Computed values

Cu3CoMnGd in Amm2 | r2SCAN | V/N: 15.0 Å³ per atom
Pt2Pd3K4Cs6C10 in Cm | r2SCAN | V/N: 27.3 Å³ per atom
PtNiO3 in R3c | HSE06 | net magnetic moment μ: 0.00 μB per atom
Nb5Sr2O9 in P4/mmm | r2SCAN | V/N: 13.0 Å³ per atom; vs measured: volume 12.90 Å³/atom (293 K, diffraction)
Be3SiSb2Te2 in P-4m2 | HSE06 | computed E_gap: 1.49 eV
ScBeSi in P63/mmc, (10-11) surface | r2SCAN | work function: 3.61 eV
Nb15Si4N21 in P-6m2, gap: HSE06 | r²SCAN, with independent particles | thickness for OD 3 at 193 nm: 59 nm | film n at 193 nm: 2.60 | film k at 193 nm: 1.73
Bi2Au2Ba in I4/mmm, (112) surface plane | r²SCAN+rVV10 | surface energy per unit area: 0.55 J/m2
HgMo3S6 in P6322, temperature: 900, bands: hse06, carriers: holes, doping: 19 | perturbation theory (r²SCAN) | optical dielectric constant (AMSET input): 9.2
Ta7Cu3O19 in P63/m | r²SCANh | computed E_gap: 2.18 eV
TaV3O6 in R3, double counting: fixed, bands: r2scan, kelvin: 600, wavelength: 633 | r²SCAN+DMFT at 600 K with no U on the anions and a fixed double counting, paramagnetic, from the conductivity under 0.5 eV (remark: as a metal, which may be false) | plasma energy ħω_p from σ1(ω) below 0.5 eV in dynamical mean-field theory: 1.27 eV
AgPt2Ba2 in Immm | anisotropic Eliashberg theory in r²SCAN | superconducting transition temperature from anisotropic Eliashberg theory with the r2SCAN functional: 0.0 K
SnGa2BeAs4 in I-42m | HSE06 | computed smallest valence-to-conduction band separation at the same k-point: 1.55 eV
VCuCs2Te3S in P-1 | r2SCAN | V/N: 36.4 Å³ per atom
SnGa2LiSb in P-4m2 | r2SCAN | ΔEf: -0.24 eV per atom
β-LiAsSe2, carriers: holes, per-atom: 0.1 | r2SCAN (remark: the doped crystal may be unstable) | r2SCAN superconducting transition temperature at a doping of 0.1 holes per atom: 5.0 K | superconducting critical temperature Tc at a hole doping of 0.1 per atom (anisotropic theory, r2SCAN): 5.7 K | e-ph coupling parameter for 0.1 doped holes per atom using the r²SCAN functional: 0.96 | logarithmic average phonon frequency ω_log at 0.1 holes per atom in r2SCAN: 6.9 meV
rhombohedral Bi2Te3 | r²SCAN+rVV10 | calculated density: 7.59 g/cm³ | decomposition energy (negative if stable): -64 meV per atom | E_coh: 2.79 eV per atom; vs measured: density 7.7 g/cm³ (tetradymite), cohesive energy 2.34 eV per atom (heats of formation)
NiF2 in Pbcn | HSE06 | net magnetic moment μ: 0.00 μB per atom
FeMgF4 in Cmmm, temperature: 300 | r²SCAN+U (remark: without scattering by spins) | largest eigenvalue of κ_lat (r2SCAN+U, phonon BTE, T = 300 K): 11.85 W/(m·K) | r2SCAN+U BTE mean phonon thermal conductivity at 300 K neglecting phonon-isotope scattering: 9.69 W/(m·K) | a-axis lattice thermal conductivity κ_lat at 300 K (r2SCAN+U, phonon BTE): 8.14 W/(m·K) | lattice thermal conductivity along the b axis at 300 K (BTE, r2SCAN+U): 8.98 W/(m·K) | lattice thermal conductivity along the c axis at 300 K (BTE, r2SCAN+U): 11.85 W/(m·K)
NiHoC2 in Amm2 | PBEsol | smallest principal value of the phonon-limited resistivity tensor at 300 K: 35.56 μΩ·cm | ratio of the largest to the smallest principal resistivity: 3.44 | ρph(77 K) from Ziman's resistivity formula: 8.91 μΩ·cm | relative temperature coefficient of the electron-phonon resistivity, d(ln ρ)/dT, at 300 K: 0.402 % per K | Drude scattering time τ at 300 K: 7.5 fs | DFT-PBEsol intraband plasma frequency: 3.19 eV
GaBe2CuTe4 in I-4, temperature: 300 | Boltzmann equation in r²SCAN+rVV10 | average lattice thermal conductivity at 300 K (r2SCAN+rVV10): 19.0 W/(m·K) | lattice thermal conductivity along the least conductive direction at 300 K (BTE, r2SCAN): 17.83 W/(m·K) | κL anisotropy (max/min) at 300 K from the r²SCAN phonon BTE: 1.10 | mean relative phonon linewidth at 300 K (BTE, r2SCAN): 0.67 % | proportion of κL due to wave-like phonon tunnelling at 300 K (Boltzmann equation, r2SCAN): 0.27 %
TiFe5O9 in Cc | r2SCAN | net magnetic moment μ: 0.00 μB per atom
Cu3As in I-43d | r2SCAN | mean linear thermal expansion coefficient at 300 K within the full quasi-harmonic approximation (r2SCAN): 20.3 10⁻⁶/K | percentage of the positive CTE contribution offset by negative-Grüneisen modes at 300 K (r2SCAN): 0.00 % | Eα² at 300 K (Young's modulus E, mean linear CTE α from r2SCAN): 36.6 J/(m³ K²)
VNbTiO6 in C2/m | r2SCAN | computed E_gap: 0.81 eV
Sc4Se3S in R-3m, spin-orbit: if heavy | linear response in r²SCAN | total EPC strength: 0.62
TlS in Fm-3m, (100) surface plane | r2SCAN | surface energy per unit area: 0.24 J/m2
MoPO4N in P4/n | r²SCAN+rVV10 | net magnetic moment μ: 0.00 μB per atom
BaAlSi in P4/nmm, no spin | rev-vdW-DF2 | calculated density: 4.10 g/cm³ | N(EF): 0.824 per eV per atom
Hg9Lu2Ge4F24 in P-1 | r²SCAN+D4 | calculated density: 7.78 g/cm³ | decomposition energy (negative if stable): 30 meV per atom | N(EF): 0.05 per eV per atom
LuNa7SeS in R-3m | r2SCAN | net magnetic moment μ: 0.00 μB per atom
chalcopyrite CaGeN2 | r²SCAN, for one domain at 0 K | absolute c-axis piezoelectric strain coefficient d33: 0.0 pC/N
Co7Ni8Ga in I4/mmm | r2SCAN | incompressibility: 212 GPa